Computed values

We ran r2SCAN+rVV10 on Sr2TeBr2 (P-3m1, trigonal) and found that its lattice thermal conductivity along a at 300 K by the Boltzmann equation in r2SCAN is 1.10 W/(m K), its lattice thermal conductivity along b at 300 K by the Boltzmann equation in r2SCAN is 1.10 W/(m K), its lattice thermal conductivity along c at 300 K by the Boltzmann equation in r2SCAN is 1.18 W/(m K), its free path beyond which half of the heat is carried at 300 K by the Boltzmann equation in r2SCAN is 6.2 nm, its mean lattice thermal conductivity with one isotope of each element at 300 K by the Boltzmann equation in r2SCAN is 1.13 W/(m K) and its share of the heat-carrying phonons' scattering that is by four-phonon collisions at 300 K by the Boltzmann equation in r2SCAN is 13.5 %. We ran r2SCAN on BaGa2Te2Se2 (Cccm) and found that its lattice thermal conductivity along a at 300 K by the Boltzmann equation in r2SCAN is 2.29 W/(m K), its lattice thermal conductivity along b at 300 K by the Boltzmann equation in r2SCAN is 1.05 W/(m K), its lattice thermal conductivity along c at 300 K by the Boltzmann equation in r2SCAN is 0.88 W/(m K), its free path beyond which half of the heat is carried at 300 K by the Boltzmann equation in r2SCAN is 17.9 nm, its mean lattice thermal conductivity with one isotope of each element at 300 K by the Boltzmann equation in r2SCAN is 1.42 W/(m K) and its share of the heat-carrying phonons' scattering that is by four-phonon collisions at 300 K by the Boltzmann equation in r2SCAN is 8.5 %. When CuIn2PSe2 (I-4m2, tetragonal) is calculated with r2SCAN+rVV10, the lattice thermal conductivity along a at 300 K by the Boltzmann equation in r2SCAN is 10.35 W/(m K), the lattice thermal conductivity along b at 300 K by the Boltzmann equation in r2SCAN is 10.35 W/(m K), the lattice thermal conductivity along c at 300 K by the Boltzmann equation in r2SCAN is 7.69 W/(m K), the free path beyond which half of the heat is carried at 300 K by the Boltzmann equation in r2SCAN is 292.0 nm, the mean lattice thermal conductivity with one isotope of each element at 300 K by the Boltzmann equation in r2SCAN is 9.52 W/(m K) and the share of the heat-carrying phonons' scattering that is by four-phonon collisions at 300 K by the Boltzmann equation in r2SCAN is 23.9 %. When Zn2TeSe (P-4m2) is calculated with r2SCAN+rVV10, the lattice thermal conductivity along a at 300 K by the Boltzmann equation in r2SCAN is 13.47 W/(m K), the lattice thermal conductivity along b at 300 K by the Boltzmann equation in r2SCAN is 13.47 W/(m K), the lattice thermal conductivity along c at 300 K by the Boltzmann equation in r2SCAN is 12.38 W/(m K), the free path beyond which half of the heat is carried at 300 K by the Boltzmann equation in r2SCAN is 147.9 nm, the mean lattice thermal conductivity with one isotope of each element at 300 K by the Boltzmann equation in r2SCAN is 13.61 W/(m K) and the share of the heat-carrying phonons' scattering that is by four-phonon collisions at 300 K by the Boltzmann equation in r2SCAN is 17.4 %. We ran r2SCAN on RbScTe2 (R-3m, rhombohedral) and found that its lattice thermal conductivity along a at 300 K by the Boltzmann equation in r2SCAN is 2.87 W/(m K), its lattice thermal conductivity along b at 300 K by the Boltzmann equation in r2SCAN is 2.87 W/(m K), its lattice thermal conductivity along c at 300 K by the Boltzmann equation in r2SCAN is 2.22 W/(m K), its free path beyond which half of the heat is carried at 300 K by the Boltzmann equation in r2SCAN is 11.8 nm, its mean lattice thermal conductivity with one isotope of each element at 300 K by the Boltzmann equation in r2SCAN is 2.69 W/(m K) and its share of the heat-carrying phonons' scattering that is by four-phonon collisions at 300 K by the Boltzmann equation in r2SCAN is 12.2 %. When Y3GaO6 (Cmc21, orthorhombic) is calculated with r2SCAN, the lattice thermal conductivity along a at 300 K by the Boltzmann equation in r2SCAN is 5.56 W/(m K), the lattice thermal conductivity along b at 300 K by the Boltzmann equation in r2SCAN is 4.31 W/(m K), the lattice thermal conductivity along c at 300 K by the Boltzmann equation in r2SCAN is 7.23 W/(m K), the free path beyond which half of the heat is carried at 300 K by the Boltzmann equation in r2SCAN is 45.8 nm, the mean lattice thermal conductivity with one isotope of each element at 300 K by the Boltzmann equation in r2SCAN is 5.71 W/(m K) and the share of the heat-carrying phonons' scattering that is by four-phonon collisions at 300 K by the Boltzmann equation in r2SCAN is 5.1 %. When Sr3Sc4O9 (R3, rhombohedral) is calculated with r2SCAN, the lattice thermal conductivity along a at 300 K by the Boltzmann equation in r2SCAN is 2.05 W/(m K), the lattice thermal conductivity along b at 300 K by the Boltzmann equation in r2SCAN is 2.05 W/(m K), the lattice thermal conductivity along c at 300 K by the Boltzmann equation in r2SCAN is 2.54 W/(m K), the free path beyond which half of the heat is carried at 300 K by the Boltzmann equation in r2SCAN is 11.2 nm, the mean lattice thermal conductivity with one isotope of each element at 300 K by the Boltzmann equation in r2SCAN is 2.22 W/(m K) and the share of the heat-carrying phonons' scattering that is by four-phonon collisions at 300 K by the Boltzmann equation in r2SCAN is 14.9 %. When La3NbO7 (Pnma, orthorhombic) is calculated with r2SCAN, the lattice thermal conductivity along a at 300 K by the Boltzmann equation in r2SCAN is 2.28 W/(m K), the lattice thermal conductivity along b at 300 K by the Boltzmann equation in r2SCAN is 1.71 W/(m K), the lattice thermal conductivity along c at 300 K by the Boltzmann equation in r2SCAN is 1.48 W/(m K), the free path beyond which half of the heat is carried at 300 K by the Boltzmann equation in r2SCAN is 5.7 nm, the mean lattice thermal conductivity with one isotope of each element at 300 K by the Boltzmann equation in r2SCAN is 1.83 W/(m K) and the share of the heat-carrying phonons' scattering that is by four-phonon collisions at 300 K by the Boltzmann equation in r2SCAN is 18.7 %. When GaGeO3 (P-31m, trigonal) is calculated with r2SCAN, the lattice thermal conductivity along a at 300 K by the Boltzmann equation in r2SCAN is 30.01 W/(m K), the lattice thermal conductivity along b at 300 K by the Boltzmann equation in r2SCAN is 30.01 W/(m K), the lattice thermal conductivity along c at 300 K by the Boltzmann equation in r2SCAN is 20.05 W/(m K), the free path beyond which half of the heat is carried at 300 K by the Boltzmann equation in r2SCAN is 185.9 nm, the mean lattice thermal conductivity with one isotope of each element at 300 K by the Boltzmann equation in r2SCAN is 27.23 W/(m K) and the share of the heat-carrying phonons' scattering that is by four-phonon collisions at 300 K by the Boltzmann equation in r2SCAN is 3.1 %. We ran r2SCAN on Dy3Cu3Sb4 (I-43d) and found that its lattice thermal conductivity along a at 300 K by the Boltzmann equation in r2SCAN is 2.13 W/(m K), its lattice thermal conductivity along b at 300 K by the Boltzmann equation in r2SCAN is 2.13 W/(m K), its lattice thermal conductivity along c at 300 K by the Boltzmann equation in r2SCAN is 2.13 W/(m K), its free path beyond which half of the heat is carried at 300 K by the Boltzmann equation in r2SCAN is 36.0 nm, its mean lattice thermal conductivity with one isotope of each element at 300 K by the Boltzmann equation in r2SCAN is 2.15 W/(m K) and its share of the heat-carrying phonons' scattering that is by four-phonon collisions at 300 K by the Boltzmann equation in r2SCAN is 4.7 %. When InSnO3 (P-31m, trigonal) is calculated with r2SCAN, the lattice thermal conductivity along a at 300 K by the Boltzmann equation in r2SCAN is 24.79 W/(m K), the lattice thermal conductivity along b at 300 K by the Boltzmann equation in r2SCAN is 24.79 W/(m K), the lattice thermal conductivity along c at 300 K by the Boltzmann equation in r2SCAN is 9.95 W/(m K), the free path beyond which half of the heat is carried at 300 K by the Boltzmann equation in r2SCAN is 244.4 nm, the mean lattice thermal conductivity with one isotope of each element at 300 K by the Boltzmann equation in r2SCAN is 20.07 W/(m K) and the share of the heat-carrying phonons' scattering that is by four-phonon collisions at 300 K by the Boltzmann equation in r2SCAN is 5.0 %. We ran r2SCAN on RbScPo2 (R-3m) and found that its lattice thermal conductivity along a at 300 K by the Boltzmann equation in r2SCAN is 2.36 W/(m K), its lattice thermal conductivity along b at 300 K by the Boltzmann equation in r2SCAN is 2.36 W/(m K), its lattice thermal conductivity along c at 300 K by the Boltzmann equation in r2SCAN is 1.93 W/(m K), its free path beyond which half of the heat is carried at 300 K by the Boltzmann equation in r2SCAN is 12.8 nm, its mean lattice thermal conductivity with one isotope of each element at 300 K by the Boltzmann equation in r2SCAN is 2.22 W/(m K) and its share of the heat-carrying phonons' scattering that is by four-phonon collisions at 300 K by the Boltzmann equation in r2SCAN is 11.6 %. When Li3Sb (P63/mmc, hexagonal) is calculated with r2SCAN+rVV10, the lattice thermal conductivity along a at 300 K by the Boltzmann equation in r2SCAN is 3.14 W/(m K), the lattice thermal conductivity along b at 300 K by the Boltzmann equation in r2SCAN is 3.14 W/(m K), the lattice thermal conductivity along c at 300 K by the Boltzmann equation in r2SCAN is 2.84 W/(m K), the free path beyond which half of the heat is carried at 300 K by the Boltzmann equation in r2SCAN is 19.9 nm, the mean lattice thermal conductivity with one isotope of each element at 300 K by the Boltzmann equation in r2SCAN is 3.07 W/(m K) and the share of the heat-carrying phonons' scattering that is by four-phonon collisions at 300 K by the Boltzmann equation in r2SCAN is 13.5 %. In experiments on Li3Sb (Fm-3m), the thermal conductivity is 2 W/(m K) (polycrystal, 98% dense, 300 K, less the electrons' part, laser flash with Dulong-Petit heat capacity). We ran r2SCAN+rVV10 on CsNaTiO3 (Cmcm, orthorhombic) and found that its lattice thermal conductivity along a at 300 K by the Boltzmann equation in r2SCAN is 5.01 W/(m K), its lattice thermal conductivity along b at 300 K by the Boltzmann equation in r2SCAN is 2.57 W/(m K), its lattice thermal conductivity along c at 300 K by the Boltzmann equation in r2SCAN is 8.33 W/(m K), its free path beyond which half of the heat is carried at 300 K by the Boltzmann equation in r2SCAN is 16.9 nm, its mean lattice thermal conductivity with one isotope of each element at 300 K by the Boltzmann equation in r2SCAN is 5.32 W/(m K) and its share of the heat-carrying phonons' scattering that is by four-phonon collisions at 300 K by the Boltzmann equation in r2SCAN is 11.0 %. We ran r2SCAN on 6H-SiC and found that its lattice thermal conductivity along a at 300 K by the Boltzmann equation in r2SCAN is 420.91 W/(m K), its lattice thermal conductivity along b at 300 K by the Boltzmann equation in r2SCAN is 420.91 W/(m K), its lattice thermal conductivity along c at 300 K by the Boltzmann equation in r2SCAN is 267.52 W/(m K), its free path beyond which half of the heat is carried at 300 K by the Boltzmann equation in r2SCAN is 642.2 nm, its mean lattice thermal conductivity with one isotope of each element at 300 K by the Boltzmann equation in r2SCAN is 417.24 W/(m K) and its share of the heat-carrying phonons' scattering that is by four-phonon collisions at 300 K by the Boltzmann equation in r2SCAN is 1.1 %. Measurements on it find a thermal conductivity of 490 W/(m K) (6H, single crystal, in the basal plane, 300 K, high purity) and a thermal conductivity of 273 W/(m K) (6H, single crystal, along c, 300 K, semi-insulating). We ran r2SCAN on Ba3(AsO4)2 (R-3m, rhombohedral) and found that its lattice thermal conductivity along a at 300 K by the Boltzmann equation in r2SCAN is 1.34 W/(m K), its lattice thermal conductivity along b at 300 K by the Boltzmann equation in r2SCAN is 1.34 W/(m K), its lattice thermal conductivity along c at 300 K by the Boltzmann equation in r2SCAN is 1.65 W/(m K), its free path beyond which half of the heat is carried at 300 K by the Boltzmann equation in r2SCAN is 7.7 nm, its mean lattice thermal conductivity with one isotope of each element at 300 K by the Boltzmann equation in r2SCAN is 1.44 W/(m K) and its share of the heat-carrying phonons' scattering that is by four-phonon collisions at 300 K by the Boltzmann equation in r2SCAN is 25.0 %.